Ba1 Ge3 O9 Sr2 (P-1) by r2SCAN meta-GGA -> ΔEf -2.52 eV per atom
DyTm3O6 (R3) by r2SCAN meta-GGA -> density ρ 9.16 g cm⁻³, signed distance to the hull of all other phases (positive above) 49 meV atom⁻¹
Al5 Be1 Cu5 Mg9 Te20 (I-4) by the study of doping limits (r²SCAN+rVV10, against HSE06's band edges) -> p-type Fermi level limit above Ev 0.61 eV, n-type doping limit below the CBM 1.39 eV, minimum of the electron and hole doping limits 0.61 eV
Hf2 O6 Ti1(010) (Pbca) by r2SCAN meta-GGA -> surface energy per unit area 1.57 J/m^2
B1 N1 Zr2 (P63/mmc) by r2SCAN meta-GGA -> density ρ 6.63 g cm⁻³, energy of cohesion 6.94 eV per atom, DOS(EF) 0.34 per eV per atom
La3RuPt2In3 (Pnma) by r2SCAN meta-GGA -> ΔEf -0.88 eV per atom
Au5RuSb5BrF36 (P-1) by r²SCAN+rVV10 (remark: the magnetic order is undecided) -> maximum local magnetic moment 1.53 μB, magnetization 0.05 T, energy of the lowest non-ferromagnetic order relative to the ferromagnetic state 0.0 meV per magnetic atom
N2 V3(01-12) (R-3c) by r2SCAN meta-GGA -> surface energy per unit area 2.30 J/m^2
Mg2CdF6 (P42/mnm) by HSE06 hybrid DFT -> computed VBM–CBM gap 7.02 eV
Ag1 C1 Ti2 (P63/mmc) by r2SCAN meta-GGA -> cell volume per atom 14.1 Å3/atom
layered perovskite Sr2MoO4 (I4/mmm) by r2SCAN meta-GGA -> area fraction of {001} facets in the Wulff shape 33 %
bismuth arsenate (BiAsO4) (I41/amd) by HSE06 hybrid DFT -> ΔEf -1.29 eV per atom [measured: BiAsO4 (phase not stated): formation enthalpy = -795.21 kJ/mol (298.15 K)]
antifluorite rubidium selenide (Fm-3m) by r²SCAN's harmonic phonons -> ΔEg(ZPR) at fixed lattice constants with r²SCAN phonons -170 meV, electron–phonon band gap shift at room temperature from r2SCAN phonons, excluding thermal expansion -382 meV
Bi4Ge3O12 (I-43d) by r²SCAN+rVV10 -> density ρ 7.22 g cm⁻³, signed distance to the hull of all other phases (positive above) -8 meV atom⁻¹, energy of cohesion 4.63 eV per atom [measured: density = 7.1 g/cm³ (single crystal)]
Rh4Be3 (I4/mmm) by DFT-LDA -> shear modulus μ 131 GPa, elastic modulus (E) 335 GPa
Sr2MgCdAs2Se (P63mc), neutral Se vacancy by r2SCAN meta-GGA -> vacancy-induced change in total magnetic moment 0.00 μB
Ba1 Hf1 K1 O6 W1 (F-43m), V_O (q = 0) defect, μ_O at the O-rich limit by r2SCAN meta-GGA -> energy of formation 6.85 eV
RhAuBi2 (P-3m1) by r2SCAN meta-GGA -> B0 96 GPa
ScMn2Fe4Sn6 (Cmmm) by r2SCAN meta-GGA -> density ρ 7.94 g cm⁻³, signed distance to the hull of all other phases (positive above) 12 meV atom⁻¹, energy of cohesion 3.86 eV per atom, DOS(EF) 0.40 per eV per atom
Pt11 Sn12 Te12 Zn1(-111) (P1), slab: large by RPBE -> RPBE ΔE_ads(*O) 0.04 eV, RPBE adsorption energy of CO -0.62 eV, energy of adsorption of O minus that of CO using the Hammer–Hansen–Nørskov revised PBE (RPBE) functional 0.66 eV
gamma′-vanadium pentoxide by HSE06 hybrid DFT -> computed Eg (direct) 3.33 eV [measured: V2O5 (Pmmn): smallest direct gap = 2.3 eV (powder, diffuse reflectance)]
K1 N5 Ti4 (R-3m) by r2SCAN meta-GGA -> cell volume per atom 10.8 Å3/atom
Mn1 O14 Ti1 V4 (R-3) by r²SCAN+U -> total magnetic moment per atom 0.00 μB/atom
Ba2 Ge1 O3 Sc1 (P4/nmm) by r²SCAN+rVV10 -> ΔEf -2.69 eV per atom